RhPdO2 (R-3m) by hybrid DFT (HSE06) → mean atomic volume 11.9 Å³/atom
hexagonal CsNaS (#187) by DFT (PBEsol) → compression modulus 21 GPa
cubic La6LuScO2 (#225), (001) biaxial strain, ε = -0.5% by WC → electronic density of states near the Fermi level (within about 0.2 eV) 0.896 states/eV per atom
Sc2Ag3 (I4/mmm) by DFT (r2SCAN) → electronic density of states near the Fermi level (within about 0.4 eV) 0.636 states/eV per atom
trigonal MgYAu2Cd2 (#164), (0001) biaxial strain, ε = +1% by MS-PBEl → electronic density of states near the Fermi level (within about 0.2 eV) 0.452 states/eV per atom, E_strain 2.827 meV per atom, mean in-plane stress (negative in compression) 2.006 GPa
BaSrNi2Si2 (P4mm) by DFT (r2SCAN) → calculated Eg 0.00 eV
rhombohedral NbW3Ni2Al6 (#160) by DFT (PBEsol) → polycrystalline longitudinal sound velocity 6.389 km/s, transverse sound velocity vt of the polycrystalline aggregate 3.835 km/s, θD^el 526.6 K
hexagonal Zn3GaAl (#186) by SG4 (remark: doubtful: the k-mesh, or the interpolation on it, may be too coarse) → electronic density of states near the Fermi level (within about 0.2 eV) 0.218 states/eV per atom
TaMn4Ru (F-43m), -1% biaxial strain in the (111) plane by DFT (PBEsol) → mean atomic volume 11.9 Å³/atom
trigonal Ta2V3C2N3 (#156) by DFT (r2SCAN) → crystallographic density Dx 9.897 g/cm^3, average nearest-neighbour interatomic distance 2.116 angstrom, cell parameter a 2.871 angstrom, unit cell dimension c 13.65 angstrom, ⟨d⟩ from the V site to its 6 NNs 2.105 angstrom
hcp Pb, C2/m before relaxation by DFT (r2SCAN) → transverse sound velocity vt of the polycrystalline aggregate 1.002 km/s, θD^el 107.3 K; vs expt.: Pb (Fm-3m): transverse speed of sound 700 m/s (293 K), Debye temperature 88 K (approximate value)
CsRb2GaF6 (P-1) by DFT (PBEsol) → mean atomic volume 19.2 Å³/atom
NaCa2InBr6 (R3) by r2SCAN+rVV10 → heat of formation -2.04 eV atom⁻¹
monoclinic Ta2AlC (#8) by DFT (r2SCAN) → crystallographic density Dx 11.65 g/cm^3, average nearest-neighbour interatomic distance 2.341 angstrom, mean bond length at the Ta site for 3-fold coordination 2.176 angstrom; vs expt.: Ta2AlC (P63/mmc): density 11.82 g/cm³
tetragonal Ca4AsBiO (#107) by hybrid DFT (HSE06) (remark: doubtful: it includes the strain energy of another functional's geometry) → heat of formation -1.72 eV atom⁻¹
Mg2NF (I41/amd), at 10 GPa by DFT (PBEsol) → mean atomic volume 10.1 Å³/atom; vs expt.: Mg2NF (I41/amd) at ambient pressure: volume 11.00 Å³/atom (diffraction)
monoclinic Sb2SO6 (#15), (010) biaxial strain, ε = -1.5% by DFT (r2SCAN) → E_strain 1.073 meV per atom, mean in-plane stress (negative in compression) -0.828 GPa
hexagonal TaSnSe2 (#187) by DFT (PBEsol) (remark: without LO-TO splitting) → highest optical phonon frequency at Γ 282 1/cm
cubic NbPdCu4 (#216) by DFT (PBEsol) (remark: without LO-TO splitting) → highest optical phonon frequency at Γ 384 1/cm
rhombohedral MgTaN2 (#166) by r2SCAN+SOC → mean atomic volume 10.4 Å³/atom
rhombohedral InGa4N2As3 (#160), at 6 GPa by PET-OMAD-S (machine-learned potential) → softest optical mode frequency at q = 0 (negative if unstable) 28.04 1/cm
hexagonal Zr3NbC2N2 (#187) by r2SCAN+D3(BJ)-ATM → heat of formation -1.36 eV atom⁻¹
tetragonal LaIn2HgSi (#107) by DFT (PBEsol) → heat of formation -0.31 eV atom⁻¹
orthorhombic YAlO3 (#74) by hybrid DFT (HSE06) → ω_max(Γ) of the simulation cell 780.0 1/cm
rhombohedral Ga5Al2P4As3 (#160) by DFT (PBEsol) → elastic stiffness constant C13 38.48 GPa, elastic stiffness constant C33 159.1 GPa, elastic stiffness constant C44 41.03 GPa, ν_VRH 0.252, empirical Vickers hardness estimate 7.057 GPa, polycrystalline longitudinal sound velocity 5.795 km/s
orthorhombic ZrGeO4 (#65), (010) biaxial strain, ε = -2.25% by mBEEF → mean atomic volume 10.7 Å³/atom; vs expt.: unstrained ZrGeO4 (I41/a): volume 10.41 Å³/atom (diffraction)
enargite-type Cu3PS4, (010) biaxial strain, ε = -1% by DFT-LDA → mean atomic volume 16.2 Å³/atom; vs expt.: unstrained Cu3PS4 (Pmn21): volume 17.52 Å³/atom (diffraction)
tetragonal Sr2CuInO3S (#129), (001) biaxial strain, ε = +0.8% by SevenNet-0 (machine-learned potential) → softest optical mode frequency at q = 0 (negative if unstable) -73.94 1/cm
BaFe2O6 (P-31m) by DFT (PBEsol) (remark: not the ground state) → heat of formation -1.63 eV atom⁻¹
orthorhombic YRuCu (#74), (001) biaxial strain, ε = +2% by DFT (PBEsol) → softest optical mode frequency at q = 0 (negative if unstable) 113.1 1/cm
rhombohedral CdHg3ZnS5 (#160) by DFT (PBEsol) → mean atomic volume 23.9 Å³/atom
trigonal Tl3Ga3S3Te2Se (#157) by HSE06+D3(BJ) → calculated Eg^dir 0.156 eV